First-principles data

orthorhombic KNaSrCl4 (space group Imma) by r²SCAN => r2SCAN-calculated gap in the absence of spin-orbit effects 5.47 eV
monoclinic Sr2(SeO4)F2 (space group C2/c) by r²SCAN => r2SCAN-calculated gap in the absence of spin-orbit effects 4.84 eV
C13H12N2O4S2 (space group P-1) by r²SCAN => r2SCAN-calculated gap in the absence of spin-orbit effects 2.00 eV
triclinic C12H8O10P2W2 (space group P-1) by r²SCAN => r2SCAN-calculated gap in the absence of spin-orbit effects 2.96 eV
rhombohedral NaLaTeS (space group R-3m) by r²SCAN => r2SCAN-calculated gap in the absence of spin-orbit effects 2.53 eV
tetragonal AcOAt (space group P4/nmm) by r²SCAN => r2SCAN-calculated gap in the absence of spin-orbit effects 3.85 eV
trigonal Sc3SBr7 (space group P3m1) by r²SCAN => r2SCAN-calculated gap in the absence of spin-orbit effects 2.81 eV
orthorhombic Sb6O7(SO4)2 (space group Ccc2) by r²SCAN => r2SCAN-calculated gap in the absence of spin-orbit effects 3.84 eV
orthorhombic Na2AuSb (space group Cmcm) by r²SCAN => r2SCAN-calculated gap in the absence of spin-orbit effects 0.52 eV
orthorhombic Ca3SiAs4 (space group Pnma) by r²SCAN => r2SCAN-calculated gap in the absence of spin-orbit effects 1.44 eV
triclinic C13H16ClNOS (space group P-1) by r²SCAN => r2SCAN-calculated gap in the absence of spin-orbit effects 3.49 eV
β-lead(II) oxide (space group Pbcm) by r²SCAN => r2SCAN-calculated gap in the absence of spin-orbit effects 2.46 eV [measured: band gap 2.5 eV (orthorhombic beta)]